{"formula": "Cu19Pt6Pd7", "sg": "Fm-3m", "xc": "r2SCAN", "formation energy from the elements [eV per atom]": -0.1}
{"formula": "AlCdSrF7", "sg": "P21/c", "xc": "r2SCAN", "formation energy from the elements [eV per atom]": -3.6}
{"formula": "TeO3", "sg": "Pm-3m", "experimental value": "TeO3 (R-3c): formation enthalpy = -348 kJ/mol (298 K)", "xc": "r2SCAN+rVV10", "formation energy from the elements [eV per atom]": -0.8}
{"formula": "GeS3", "sg": "Pnma", "xc": "r2SCAN+rVV10", "formation energy from the elements [eV per atom]": -0.2}
{"formula": "Sc3MgPtP5", "sg": "P3m1", "xc": "r2SCAN+rVV10", "formation energy from the elements [eV per atom]": -1.2}
{"formula": "Tc4Mn2CuCaO12", "sg": "Immm", "xc": "r2SCAN+U", "formation energy from the elements [eV per atom]": -1.9}
{"formula": "CoSi2Bi", "sg": "P21/c", "xc": "r2SCAN+rVV10", "formation energy from the elements [eV per atom]": -0.3}
{"formula": "rhombohedral Al4C3", "sg": "R-3m", "experimental value": "formation enthalpy = -209 kJ/mol (298 K)", "xc": "r2SCAN+rVV10", "formation energy from the elements [eV per atom]": -0.2}
{"formula": "AgGeSb2", "sg": "Cc", "xc": "r2SCAN+rVV10", "formation energy from the elements [eV per atom]": 0.1}
{"formula": "Zr2RuO6", "sg": "Pbcn", "xc": "r2SCAN", "formation energy from the elements [eV per atom]": -2.8}
{"formula": "V2O5", "sg": "P21/m", "case": "ISPIN = 1", "experimental value": "V2O5 (Pmmn): formation enthalpy = -1551 kJ/mol (powder, 298 K, standard enthalpy quoted from the CRC Handbook)", "xc": "r2SCAN+U+rVV10", "formation energy from the elements [eV per atom]": -2.2}
{"formula": "SnMgN2", "sg": "I-42d", "xc": "r2SCAN", "formation energy from the elements [eV per atom]": -0.5}
{"formula": "Nb2TaTe5", "sg": "Pnma", "xc": "r2SCAN+rVV10", "formation energy from the elements [eV per atom]": -0.5}
{"formula": "NiRuO4H", "sg": "Pm", "xc": "r2SCAN+U", "formation energy from the elements [eV per atom]": -1.2}
{"formula": "IrAu2O3", "sg": "P6/mmm", "xc": "r2SCAN", "formation energy from the elements [eV per atom]": -0.2}
{"formula": "InScPt2Te5", "sg": "R-3m", "xc": "r2SCAN+rVV10", "formation energy from the elements [eV per atom]": -0.7}
{"formula": "TaMg", "sg": "P21/m", "xc": "r2SCAN", "formation energy from the elements [eV per atom]": 0.1}
{"formula": "Ni3MgC", "sg": "Pm-3m", "xc": "r2SCAN", "formation energy from the elements [eV per atom]": -0.1}
{"formula": "CrSi2O5", "sg": "C2/m", "xc": "r2SCAN+U+rVV10", "formation energy from the elements [eV per atom]": -2.7}
{"formula": "MoIn2O6", "sg": "Pbcn", "xc": "r2SCAN", "formation energy from the elements [eV per atom]": -1.9}
{"formula": "CoMnY2Si2", "sg": "P21/m", "xc": "r2SCAN", "formation energy from the elements [eV per atom]": -0.7}
{"formula": "HfGaScO5", "sg": "Pnnm", "xc": "r2SCAN", "formation energy from the elements [eV per atom]": -3.2}
{"formula": "SrTeF6", "sg": "P21/c", "xc": "r2SCAN", "formation energy from the elements [eV per atom]": -3.0}
{"formula": "MgNpTiO6", "sg": "P42nm", "xc": "r2SCAN", "formation energy from the elements [eV per atom]": -3.1}
{"formula": "CuTa4C", "sg": "Pm", "xc": "r2SCAN", "formation energy from the elements [eV per atom]": -0.3}
{"formula": "Pt8CrO32S7", "sg": "P-4", "xc": "r2SCAN", "formation energy from the elements [eV per atom]": -1.0}
{"formula": "NbFeTe2", "sg": "Pmna", "xc": "r2SCAN", "formation energy from the elements [eV per atom]": -0.4}
{"formula": "CoMgCuO3", "sg": "Cm", "xc": "r2SCAN+U", "formation energy from the elements [eV per atom]": -1.7}
{"formula": "Y2GeS", "sg": "R-3m", "xc": "r2SCAN+rVV10", "formation energy from the elements [eV per atom]": -1.7}
{"formula": "Y3GeTaCl5", "sg": "P21/m", "xc": "r2SCAN+rVV10", "formation energy from the elements [eV per atom]": -1.9}
{"formula": "Sc4FeMn3Cu4Lu4O20", "sg": "P1", "xc": "r2SCAN+U", "formation energy from the elements [eV per atom]": -2.8}
{"formula": "NbGdSiN4", "sg": "C2/c", "xc": "r2SCAN", "formation energy from the elements [eV per atom]": -1.4}